First-principles data

| formula | space group | case | method | remark | result | lab value |
|---|---|---|---|---|---|---|
| WTiO4 | P21/c | -2% uniaxial strain along [100] | PET-OMat-S (machine-learned potential) | - | volume 11.5 Å³/atom | - |
| AlTaO$_4$ | No. 115 | - | GGA-PBEsol | - | calculated VBM–CBM gap 3.11 eV | - |
| HfNb$_3$CN$_3$ | No. 38 | - | r²SCAN | - | volume 11.2 Å³/atom | - |
| Sb$_2$S$_3$ | - | 2D form | GGA-PBE | - | ionization potential 5.35 eV | - |
| In$_3$P$_2$As | No. 156 | +1.5% (0001) biaxial strain, out-of-plane dimension fixed | LDA | - | avg. NN distance r$_{NN}$ 2.556 Å; minimum distance from As to its nearest neighbors 2.604 Å; longest center-to-vertex distance in the As coordination polyhedron 2.620 Å | - |
| HfGe2SiO8 | C2/m | - | SevenNet-0+D3(BJ) (machine-learned potential) | without LO-TO splitting | highest-frequency Γ mode without LO–TO splitting 812 cm^-1 | - |
| EuYIr$_2$As$_4$ | No. 71 | - | PBE+U | - | volume 20.0 Å³/atom | - |
| BAs | No. 216 | keeping the BP lattice | GGA-PBEsol | - | avg. NN distance r$_{NN}$ 1.957 Å; average distance from the As site to its 4 nearest neighbors 1.957 Å | - |
| SnSc$_2$Te$_4$ | No. 166 | - | rev-vdW-DF2 | - | hole effective mass (harmonic mean over directions) 0.370 m_0 | - |
| PbFI | - | 2D form, under an in-plane biaxial strain of -0.75% | HSE06 | - | electron affinity χ 3.94 eV | - |
| Re2SSe3 | - | sheet | RPBE | doubtful | electron work function 3.98 eV | - |
| CdSc$_2$O$_4$ | No. 227 | - | GGA-PBEsol | - | G$_{VRH}$ 57.05 GPa; Hill-averaged Young's modulus 152.3 GPa; C11 203.4 GPa; C12 128.3 GPa; C44 75.49 GPa | - |
| 4H-Cu | P63/mmc | +1.5% uniaxial strain along [11-20] | GFN1-xTB (tight binding) | without LO-TO splitting | highest-frequency Γ mode without LO–TO splitting 149 cm^-1 | - |
| Gd$_6$Hf$_3$W$_4$Fe | No. 194 | - | PBE+U | - | total magnetic moment per atom 3.13 Bohr magnetons per atom | - |
| YScO$_3$ | No. 194 | ε_[1-100] = +1.6%, uniaxial | GW (G0W0 from PBEsol) | - | calculated E$_g$^dir 5.382 eV | - |
| L10 MnGa | - | - | r²SCAN | - | DOS within ~0.2 eV of E$_F$ 0.433 states/eV per atom; Fermi-surface average of v$_F$ 5.982 10⁵ m/s; spin polarisation in the vicinity of the Fermi level -29.22 %; largest local spin magnetic moment μ$_{spin}$ 2.932 μB | - |
| LaTiTaO6 | Pna21 | -0.75% biaxial strain in the (001) plane | GGA-PBE | - | calculated VBM–CBM gap 2.97 eV | - |
| BaPbHfZrO6 | Pmmm | - | MACE-MPA-0 (machine-learned potential) | - | lowest zone-center optical phonon frequency (negative if imaginary) -101.5 cm^-1 | - |
| Hg3S2Se | Cm | - | revPBE | - | energy relative to the Imm2 ordering 1.861 meV atom⁻¹ | - |
| LaGaO3 | Imma | - | SevenNet-l3i5 (machine-learned potential) | - | volume 12.2 Å³/atom | LaGaO3 (Pnma): volume = 11.78 Å³/atom (diffraction) |
| AgPO2H2 | C2/m | - | PBE+D4 | - | E$_f$ -0.74 eV/atom | - |
| alpha-BeCl$_2$ | - | -1% equibiaxial strain in (100) | GLLB-SC | - | calculated VBM–CBM gap 10.37 eV | - |
| InGaN2 | P3m1 | - | PET-OMat-S (machine-learned potential) | - | lowest zone-center optical phonon frequency (negative if imaginary) 111.0 cm^-1 | - |
| GdCoGe | No. 62 | - | PBE+U | - | unit-cell parameter a 7.056 Å; unit-cell parameter b 4.306 Å; c lattice constant 7.103 Å | - |